Computed values

A two-dimensional crystal of PAsO4 (space group Pnma, no. 62) (2 layers) was studied in rev-vdW-DF2 (remark: doubtful), where its conduction-band effective mass equals 1.07 m₀.
Within DFT-PBEsol, KRbZrF6 (space group P-3m1, no. 164) is found to have a formation energy from the elements of -3.41 eV/atom.
Zr2TiPtSi4 (space group Pm) was studied in PET-OMat-S (machine-learned potential), where its shear modulus (VRH average) equals 48.63 GPa, its E_VRH equals 127.4 GPa and its Poisson's ratio (Voigt–Reuss–Hill average) equals 0.310.
Within DFT-PBE, vanadium substituting for zirconium in ordered Hf0.75Zr0.25C (space group Pmmm, no. 47) (1 in 4) is found to have an energy of substitution of 1.77 eV.
In substituting for Al in MoRu2Al (space group Fm-3m) (1 in 8) was studied in optB88-vdW (remark: doubtful: it includes the strain energy of another functional's geometry), where its energy of substitution equals 2.03 eV.
Within DFT (LDA), a sheet of ZrTiSe3Te (space group Pm) (2 layers) (remark: doubtful) is found to have a work function φ of 5.31 eV.
Within PET-MAD-S 1.6 (machine-learned potential), a (10-10) slab of AuCuSb2 (space group P-3m1, no. 164) (15.1 Å film) is found to have a surface energy γ of 0.40 J m-2.
Within DFT (LDA), a two-dimensional crystal of ZrMo2O8 (space group P-3m1, no. 164) (1 layer) is found to have a CBM depth below vacuum of 5.87 eV.
Within DFT (LDA), a two-dimensional crystal of GeSb2Se4 (space group R3m, no. 160) (1 layer) (remark: doubtful) is found to have a CBM depth below vacuum of 4.79 eV.
Within r²SCAN+D4, a (11-20) slab of ordered In0.4Al0.6Sb (space group R3m, no. 160) (4.5 Å film) (remark: doubtful: it includes the strain energy of another functional's geometry) is found to have a surface energy γ of 0.52 J m-2.
Within DFT-PBE, Ti (space group Im-3m, no. 229) is found to have an atomic volume of 17.2 Å³/atom. Measurements on it find a volume of 17.68 Å³/atom (298 K, diffraction).
The V_Zn^0 defect (next to 3 S and 1 Se) in ordered ZnS0.8Se0.2 (space group I-4, no. 82) (30-atom cell, from the pure elements) was studied in DFT-PBE, where its ΔE_f equals 3.88 eV.
Si3GeO8 (space group Cmmm) was studied in DFT (LDA), where its computed largest gap near E_F equals 3.937 eV and its computed energy gap between occupied and unoccupied states equals 3.937 eV.
spinel ZnGa2O4 was studied in r²SCAN+D3(BJ), where its atomic volume equals 10.2 Å³/atom.
HfTa2C3 (space group Cmcm, no. 63) was studied in PET-OMat-S (machine-learned potential), where its formation energy from the elements equals -0.79 eV/atom.
MnFeCo2 (space group P4/mmm, no. 123) was studied in DFT-r2SCAN, where its density of states within about 0.4 eV of the Fermi energy equals 0.364 states/eV per atom, its spin polarization near E_F equals 35.54 % and its largest on-site spin moment equals 3.145 Bohr magnetons.
The V_W^0 defect (next to 2 Mo and 6 W) in W6Mo (space group C2/m, no. 12) (28-atom cell, W-rich) was studied in DFT-r2SCAN, where its ΔE_f equals 3.64 eV.
A (110) slab of FeNi2 (space group I4/mmm, no. 139) (7.1 Å film) was studied in DFT-PBE, where its work function φ equals 4.61 eV.
A (11-20) slab of ordered Si0.5Ge0.5 (space group R-3m, no. 166) (4.0 Å film, hydrogen-capped) was studied in DFT-PBE, where its VBM depth below vacuum equals 5.04 eV.
Ga3Te2Se (space group C2/m, no. 12) was studied in PET-OMAD-S+D3(BJ) (machine-learned potential), where its bulk modulus B equals 30 GPa.
Within DFT-PBE, the (110) surface of InGa (space group Pm-3m) (12.5 Å film) (remark: doubtful) is found to have a density of states within about 0.2 eV of the Fermi energy of 0.510 states/eV per atom.
A neutral Ta-on-Sn antisite (site 1 of 2) in TaSn3Se8 (space group P2/m) (24-atom cell, from the pure elements) was studied in SevenNet-0 (machine-learned potential) (remark: doubtful: it includes the strain energy of another functional's geometry), where its ΔE_f equals -1.37 eV.
MoFeB (space group P-62m) was studied in DFT-PBEsol, where its length of lattice vector a equals 5.876 angstrom, its length of lattice vector c equals 3.062 angstrom, its mass per unit volume equals 8.848 g/cc, its average nearest-neighbor distance equals 2.221 angstrom and its average nearest-neighbor distance around Fe (CN = 12) equals 2.435 angstrom.
Within PET-MAD-S 1.6+D3(BJ) (machine-learned potential), NaLiAg2In4S8 (space group C2) is found to have an atomic volume of 24.2 Å³/atom.
Within DFT-r2SCAN, a (010) slab of ordered Ga0.5Al0.5P0.75As0.25 (space group Cm, no. 8) (5.9 Å film) is found to have a surface energy γ of 0.98 J m-2.
Within SevenNet-l3i5 (machine-learned potential), Co3Ir6Ag2Cu (space group Pm) is found to have a formation energy from the elements of 0.13 eV/atom.
A two-dimensional crystal of germanane (GeH) (space group P-3m1, no. 164) (1 layer) was studied in rev-vdW-DF2, where its hole eff. mass (directional harmonic avg.) equals 0.092 m₀.
C substituting for As (site 1 of 6) in GaAlAs2 (space group P3m1) (1 in 18) was studied in DFT-r2SCAN, where its length of lattice vector a equals 3.947 angstrom, its length of lattice vector c equals 19.58 angstrom, its average nearest-neighbor distance at the 4-coordinate dopant site equals 2.007 angstrom and its per-atom volume change ΔV/V_0 equals -3.608 %.
A (110) slab of NiAl4 (space group I4/m, no. 87) (13.0 Å film) was studied in MACE-MPA-0 (machine-learned potential), where its surface energy γ equals 0.48 J m-2.
Within PBE+D3(BJ), the Sb_Se defect (site 3 of 3) in ordered NbMoS2.5Se1.5 (space group P3m1, no. 156) (11.1% Sb) is found to have a length of lattice vector a of 3.239 angstrom, a length of lattice vector c of 24.91 angstrom, an average nearest-neighbor distance at the 3-coordinate dopant site of 2.952 angstrom and a per-atom volume change ΔV/V_0 of 0.167 %.
Mg3ZnCl8 (space group P1) was studied in DFT-r2SCAN, where its average nearest-neighbor distance around Mg (CN = 4) equals 2.344 angstrom.
Within DFT-PBEsol, the (0001) surface of InCu3O2 (space group R-3m) (13.0 Å film) is found to have a CBM depth below vacuum of 4.13 eV.